Computed values

crystal, space group, case, theory, result, expt.
NbTa₃C₄, "Cmmm, orthorhombic", "ε_[010] = -3%, uniaxial", MACE-MPA-0 (machine-learned potential), energy difference ΔE with respect to the unstrained lattice 22.71 meV per atom; tension-positive uniaxial stress -22.43 GPa, -
W₃Nb₂C₂N₃, "Pm, monoclinic", biaxially strained by +3% in the (010) plane, revPBE, electronic density of states near the Fermi level (within about 0.2 eV) 0.166 states/eV per atom, -
RbNdFe4As4, P4/mmm, -, DFT (PBE), formation energy from the elements -0.4 eV atom⁻¹, -
K₂ClBr, "P4/mmm, tetragonal", -, DFT (PBE), density 2.627 g/cm^3; average nearest-neighbor distance ⟨d_NN⟩ 3.393 Å; length of lattice vector a 3.940 Å; unit-cell edge length c 7.883 Å; mean distance d_avg of the 14 nearest atoms from the K site 3.639 Å, -
Zn₃CdSeSTe₂, "Cm, monoclinic", -, Stillinger-Weber (force field), mean atomic volume 26 Å³/atom, -
tetragonal trizinc diphosphide, -, biaxially strained by -1% in the (100) plane, mBJ, calculated band-gap energy 1.2 eV, unstrained Zn3P2 (P42/nmc): band gap 1.51 eV (300 K)
Al₃Ga₂Sb₅, "R3m, rhombohedral", -, DFT-LDA, mean atomic volume 28 Å³/atom, -
Ta4WTiC6, C2/m, "+2.4% biaxial strain in the (100) plane, other dimensions held", vdW-DF-cx, electronic density of states near the Fermi level (within about 0.4 eV) 0.346 states/eV per atom; energy difference ΔE with respect to the unstrained lattice 28.83 meV per atom; mean in-plane stress (negative in compression) 16.95 GPa, -